First-principles data

PET-OMAD-S (machine-learned potential) predicts that HfSnTe4 (space group No. 82) has a formation enthalpy of -0.19 eV atom⁻¹.
In the lab, V3Sn (Pm-3n) shows a formation enthalpy of -66.9 kJ/mol (cubic, 298 K). LAK predicts that A15 V<sub>3</sub>Sn (space group Pm-3n, no. 223) (remark: doubtful: it includes the strain energy of another functional's geometry) has a formation enthalpy of -0.01 eV atom⁻¹.
As measured, BaS (Fm-3m) has a formation enthalpy of -111.2 kcal/mol (291 K). PBE+D3(BJ) predicts that rock-salt BaS (space group Fm-3m) has a formation enthalpy of -2.25 eV atom⁻¹.
As measured, CdS (F-43m) has a formation enthalpy of -147.6 kJ/mol (powder, 298 K, oxide melt drop solution calorimetry). revPBE+D3(BJ) predicts that zinc-blende CdS has a formation enthalpy of -0.72 eV atom⁻¹.
r2SCAN gives Al2PAs (space group I-42d) (remark: doubtful: it includes the strain energy of another functional's geometry) a formation enthalpy of -0.69 eV atom⁻¹.
BLYP gives tetragonal MgGa<sub>2</sub>GeN<sub>4</sub> (space group I-4, no. 82) (remark: doubtful: it includes the strain energy of another functional's geometry) a formation enthalpy of -0.41 eV atom⁻¹.
PBE predicts that hexagonal ordered MoAs<sub>0.5</sub>P<sub>0.5</sub> (space group P-6m2, no. 187) has a formation enthalpy of -0.46 eV atom⁻¹.
r2SCAN predicts that hexagonal Ta<sub>2</sub>VN<sub>3</sub> (space group P-6m2, no. 187) has a formation enthalpy of -1.29 eV atom⁻¹.